Simulation summary

According to PET-MAD-S 1.6 (machine-learned potential), tetragonal CaAgF<sub>4</sub> (I4/mcm, no. 140) has a lowest ω<sub>opt</sub>(Γ) (< 0 if imaginary) of 91.18 cm⁻¹.
According to PBEsol+DMFT, D022 NbAl<sub>3</sub> (I4/mmm, no. 139) has a largest paramagnetic-state d-shell local moment at long times of 0.082 Bohr magnetons, a largest instantaneous d-electron local moment of 1.700 Bohr magnetons and a quasiparticle mass enhancement 1/Z of 1.084.
At the GGA-PBEsol level, monoclinic Li<sub>3</sub>PTeSe<sub>3</sub> (Cm, no. 8) ((100) in-plane biaxial strain of +0.75%) shows a static k value of 10.1.
At the SevenNet-l3i5+D3(BJ) (machine-learned potential) level, orthorhombic CdV<sub>2</sub>O<sub>6</sub> (Amm2, no. 38) shows a volume of 17.5 A^3/atom. Measurements on CdV2O6 (C2/m) find a volume of 12.01 Å³/atom (diffraction).
At the SCAN+rVV10 level, CsK3AuCl3 (Pm-3m) (-1.5% biaxial strain in the (111) plane) shows a volume of 34.7 A^3/atom.
At the GGA-PBEsol level, tetragonal CsRb<sub>2</sub>MnO<sub>4</sub> (I-4, no. 82) shows a CBM effective mass of 1.28 m_0.
At the r²SCAN level, Ca4Sn2Se7S (Pm) (remark: doubtful) shows a directionally averaged hole effective mass (harmonic mean) of 0.591 m_0.
According to r²SCAN+rVV10, trigonal HfZrPtSe<sub>6</sub> (P3m1, no. 156) ((0001) in-plane biaxial strain of +0.5%) has a lattice constant a of 3.764 angstrom, a lattice parameter c of 17.80 angstrom, a mass density of 7.138 g/cc, a mean nearest-neighbour (NN) spacing of 2.627 angstrom, a minimum distance from Hf to its nearest neighbors of 2.671 angstrom and a maximum first-shell Hf–neighbour separation r<sub>max</sub> of 2.672 angstrom.